formula & space group & system & observed & theory & mean atomic volume [Å^3/atom] \\
\hline
GeSi2 & P-3m1 & - & - & r²SCAN & 20.9 \\
As4Te3 & R-3m & - & - & DFT-LDA & 24.6 \\
Ag2PbCdCl6 & R3 & - & - & r²SCAN & 26.0 \\
MgSe2 & R-3m & under biaxial strain of +3.6% in the (0001) plane & - & SCAN & 26.0 \\
4H-GaSe & - & -1% [1-100] uniaxial strain & unstrained GaSe (P63mc): volume 24.41 Å³/atom (diffraction) & PET-OMat-S+D3(BJ) (machine-learned potential) & 24.4 \\
In2Al2AsSb3 & Pmm2 & - & - & DFT-LDA & 29.3 \\
BaPb2Te3 & P-3m1 & - & - & GGA-PBEsol & 36.2 \\
HfPtPdCu & I-4m2 & under biaxial strain of +2.4% in the (001) plane & - & r2SCAN+SOC & 15.6 \\